First-principles data

Formula  Space group  System  experimental value  Theory  Remark  Result
SnGe2SeTe2  P3m1  neutral Sn vacancy, 24-atom cell  -  GGA-PBEsol  -  calculated largest gap near EF 0.306 eV; calculated energy of the lowest unoccupied state relative to the highest occupied state 0.000 eV
CoNi2Si6  P-3m1, no. 164  (11-20)-oriented surface, 3.8 Å thin film  -  GGA-PBEsol  -  mean distance to the closest neighbouring atom 2.281 Å; distance between the top and bottom atomic planes of the slab 2.051 Å; smallest interatomic separation 2.263 Å
chalcopyrite CuBS2  -  neutral Cu-site vacancy, pure-element reservoirs, 32-atom supercell  -  r²SCAN  -  energy of formation 0.6 eV
Co  Fm-3m, no. 225  (001)-oriented surface, 10.4 Å thin film  Co (fcc, Fm-3m): work function 5 eV  GGA-PBEsol  -  WF 4.8 eV
NaLiClBr  R3m  neutral Li vacancy, 28-atom cell  -  GGA-PBE  -  mean outward relaxation of the nearest neighbours around the defect 0.135 Å; max. displacement of host atoms 0.202 Å
AlPO4  P21, no. 4  (001)-oriented surface, 13.5 Å thin film  -  HSE  -  conduction band minimum below the vacuum level 2.9 eV
Sc3InN4  Pmmm, no. 47  neutral Li interstitial defect, supercell of 32 atoms  -  r²SCAN  -  max. displacement of host atoms 0.242 Å
NaSnSb  P63mc, no. 186  (10-10)-oriented surface, 3.7 Å thin film  -  GGA-PBEsol  -  valence band maximum below the vacuum level 4.6 eV
YNbO4  P2/c, no. 13  -  -  MACE-MPA-0 (machine-learned potential)  -  bulk modulus 143 GPa
Pd4Ni2Ge3  Amm2, no. 38  -  -  r²SCAN  doubtful: the k-mesh, or the interpolation on it, may be too coarse  average DOS within approximately ±0.4 eV of the Fermi level 0.294 states/eV per atom
Hg2ZnCdTe4  I-42m, no. 121  -  -  Stillinger-Weber (force field)  -  arithmetic mean of the Voigt and Reuss shear moduli 17.16 GPa; Young's modulus E in the Hill approximation 45.66 GPa; max. Γ phonon freq. (computed cell) 250.7 cm⁻¹; mixing enthalpy with respect to P-4m2 HgZnTe2 and P-4m2 HgCdTe2 0.675 meV per atom; Poisson's ratio (Voigt–Reuss–Hill average) 0.330; speed of sound (longitudinal, polycrystalline) 3.114 km s⁻¹
zinc-blende GeC  -  -  -  LDA  -  D_calc 5.997 g/cm³; mean distance to the closest neighbouring atom 1.967 Å; avg. distance from C to its 4 NNs 1.967 Å; avg. distance from Ge to its 4 NNs 1.967 Å
K2PdBrCl3  Amm2, no. 38  -  -  GGA-PBEsol  -  max. Γ phonon freq. (computed cell) 334.3 cm⁻¹; mixing enthalpy with respect to P4/mmm K2PdCl4 and P4/mmm K2PdBr4 0.967 meV per atom
In3Al2GaP3As3  Cm, no. 8  (010)-oriented surface, 12.3 Å thin film  -  MS2  -  conduction band minimum below the vacuum level 4.1 eV
Li2TaNbO6  R-3, no. 148  (11-20)-oriented surface, 5.2 Å thin film  -  GGA-PBE  -  conduction band minimum below the vacuum level 3.6 eV
beta-GaS  -  2D slab, N = 4 layers  GaS (P63/mmc): ionisation energy 6.5 eV (ultraviolet photoemission in ultrahigh vacuum)  PBE+rVV10L  -  valence band maximum below the vacuum level 5.8 eV
BaCd2P2  P-3m1, no. 164  (10-11)-oriented surface, 3.4 Å thin film  -  RPBE  -  conduction band minimum below the vacuum level 2.5 eV
In4TeSeS2  Cm, no. 8  -  -  LDA  doubtful: the gap is so narrow that the bands may be inverted  direction-averaged hole mass mh (harmonic mean) 0.116 m_e
NbMn  -  thin (010)-oriented layer, ~11 Å slab cut parallel to {110} of the cubic parent structure, with Fe occupying the outermost Mn sites  -  vdW-DF-cx  -  average DOS within approximately ±0.2 eV of the Fermi level 1.029 states/eV per atom; spin polarization around the Fermi energy 17.96 %; largest atomic spin magnetic moment 1.385 μB
CaBi2  Cmcm, no. 63  -  volume 30.82 Å³/atom (diffraction)  GGA-PBEsol  -  atomic volume 30 Å3/atom
TiPBr  Pmmn, no. 59  2D slab, N = 2 layers  -  LDA  -  average DOS within approximately ±0.2 eV of the Fermi level 0.199 states/eV per atom
HfNi4As2  P42/mnm, no. 136  (001)-oriented surface, 5.6 Å thin film  -  revPBE  doubtful: it includes the strain energy of another functional's geometry  surface formation energy 1.5 J/m^2
InGaSe3  R3m  sheet, 1 layer  -  PBE+D3(BJ)  -  cleavage energy Ecl 0.4 J/m^2
Al2Cd  I4/mmm, no. 139  (100)-oriented surface, 7.6 Å thin film  -  GGA-PBE  -  mean distance to the closest neighbouring atom 2.841 Å; distance between the top and bottom atomic planes of the slab 6.383 Å; smallest interatomic separation 2.765 Å
Cd2AsCl  P3m1  (11-20) surface, 4.4 Å film  -  GGA-PBEsol  -  mean distance to the closest neighbouring atom 2.526 Å; distance between the top and bottom atomic planes of the slab 3.339 Å; smallest interatomic separation 2.500 Å
Y2ScInN4  Cm, no. 8  -  -  MACE-MPA-0 (machine-learned potential)  -  atomic volume 14 Å3/atom
Ga3AlAs3Sb  Cm, no. 8  (010)-oriented surface, 8.2 Å thin film  -  HSE06@PBE  -  conduction band minimum below the vacuum level 3.8 eV
WMo3S4Te4  P3m1, no. 156  P-for-S substitution (site 3 of 4), 1-in-16 replacement  -  r2SCAN+rVV10  doubtful  net spin magnetic moment per cell 0.204 μB; largest atomic spin magnetic moment 0.030 μB
Al3BN4  P-43m  -  -  PBEsol+D3(BJ)  -  calculated Eg 3.2 eV
HfZrTa2Te8  P2/m  Nb substituting for Ta (site 2 of 2), 1 in 4  -  r2SCAN+D3(BJ)  -  average DOS within approximately ±0.4 eV of the Fermi level 0.432 states/eV per atom
WMoTe4  -  In-for-Mo substitution in a sheet, 1-in-6 replacement  -  GGA-PBE  -  average DOS within approximately ±0.4 eV of the Fermi level 0.336 states/eV per atom
SnGeSeTe  P21/m, no. 11  -  -  PET-OMat-S (machine-learned potential)  doubtful: it includes the strain energy of another functional's geometry  formation energy per atom -0.2 eV atom⁻¹